DFT results

With PET-OMAD-S (machine-learned potential), we obtain for Ti<sub>2</sub>Cd in I4/mmm an average volume per atom of 17.6 Å³/atom. In experiments on it, the volume is 18.36 Å³/atom (diffraction). With vdW-DF-C09, we obtain for Sr2MgWO6 in I4/m an average volume per atom of 12.4 Å³/atom. Calculations on SrSnTi<sub>2</sub>Se<sub>6</sub> in P4/mmm (P = 6 GPa) with PET-OMAD-S (machine-learned potential) yield an average volume per atom of 22.3 Å³/atom. Calculations on lanthanum scandium oxide in P3m1 with DFT (PBE) yield an average volume per atom of 14.1 Å³/atom. In experiments on LaScO3 (Pnma), the volume is 13.31 Å³/atom (diffraction). Calculations on zinc-blende gallium(III) antimonide with DFT (PBE) yield an average volume per atom of 30.0 Å³/atom. Calculations on ordered Ge<sub>0.5</sub>Si<sub>2.5</sub>N<sub>4</sub> in Pm ((010) biaxial strain, ε = -1%) with DFT (PBEsol) yield an average volume per atom of 10.6 Å³/atom. Calculations on HfNb3O8 in Immm (-1.6% biaxial strain in the (001) plane) with MACE-MPA-0 (machine-learned potential) yield an average volume per atom of 12.1 Å³/atom. With DFT-LDA, we obtain for PtFe in R-3m an average volume per atom of 13.2 Å³/atom. In experiments on PtFe (P4/mmm), the volume is 13.80 Å³/atom (diffraction). With SevenNet-l3i5 (machine-learned potential), we obtain for CuIn<sub>2</sub>Sn<sub>2</sub> in C2/c an average volume per atom of 24.3 Å³/atom. Calculations on Cs<sub>3</sub>PtF<sub>5</sub> in P4/mbm with DFT (PBE) yield an average volume per atom of 24.5 Å³/atom. Calculations on ordered GeSe<sub>0.375</sub>Te<sub>0.625</sub> in Cm with PET-OMAD-S (machine-learned potential) yield an average volume per atom of 24.6 Å³/atom. Calculations on ordered Ba<sub>0.75</sub>Ca<sub>0.25</sub>F<sub>2</sub> in Pm-3m with DFT (PBE) yield an average volume per atom of 18.8 Å³/atom.